Calculated properties

According to revPBE, cubic FeV (Pm-3m) (biaxial ε∥ = -1.5%, (001) plane) has a theoretical band gap of 0.00 eV.
According to PBEsol, tetragonal ordered Sc0.75Al0.25N (P4/mmm) has an elastic constant C44 of 178.8 GPa, a Poisson's ratio (Hill average) of 0.193, a longitudinal speed of sound in a polycrystal of 10.13 km/s, a transverse speed of sound in a polycrystal of 6.248 km/s and an elastic Debye temperature of 934.5 K.
According to PBE+D3, tetragonal ZnMg5S6 (P4/mmm) has a volume of 17.6 Å³/atom.
According to PBE0@PBE, rhombohedral Ga2InN3 (R3) (biaxial ε∥ = +2.4%, (0001) plane) has a theoretical band gap of 2.24 eV.
According to LDA, rhombohedral AlYN2 (R-3m) has an elastic constant C33 of 439.2 GPa and an elastic constant C44 of 111.9 GPa.
At the SevenNet-0 (machine-learned potential) level, rhombohedral lithium metaniobate (R-3) (ordering with R3 symmetry, 57% of pairs unlike) shows a formation energy of -2.42 eV/atom. In experiments on LiNbO3 (rhombohedral, R3c), the formation enthalpy is -1342 kJ/mol (powder, 298 K, oxide melt solution calorimetry with thermochemical cycle).
At the PBEsol level, SnGeSiO6 (P2) (remark: doubtful: it includes the strain energy of another functional's geometry) shows a formation energy of -1.86 eV/atom.
According to PW91, CaBaZr2O6 (P4/mmm) (remark: doubtful: it includes the strain energy of another functional's geometry) has a formation energy of -3.38 eV/atom.
According to revPBE+D3, ZnSnS3 (R3c) has a theoretical smallest direct gap of 0.571 eV.
At the PBE level, Cs2CuAlI6 (Fm-3m) shows a formation energy of -0.95 eV/atom.
At the PBEsol level, Ge2SiN4 (Pm) (+2% biaxial strain in the (001) plane) shows a theoretical smallest direct gap of 2.637 eV.
At the optB88-vdW level, monoclinic ordered Ge0.25Si0.75O2 (C2) (ε = -1.5% along [010], all other strain components zero) shows a mean electron effective mass of 0.57 m_e.
At the PBEsol level, tetragonal strontium hafnium oxide (P4/mbm) shows a volume of 13.5 Å³/atom.
According to PET-OMat-S (machine-learned potential), TiPdSi2 (Pmmm) has a formation energy of -0.51 eV/atom.
According to PBE+D3(BJ), monoclinic ordered ZrI1.5Br1.5 (Pm) (pressure: 0.5 GPa) has a lattice constant a of 6.732 Å, a lattice constant b of 6.285 Å, a lattice constant c of 6.962 Å, a density of 5.123 g/cm³, a mean distance to the nearest neighbour of 2.768 Å and a shortest distance from I to its first shell of neighbours of 2.885 Å.
At the PBE level, tetragonal PdMn2Ru (P4/mmm) shows a net magnetic moment of 0.00 μB/atom.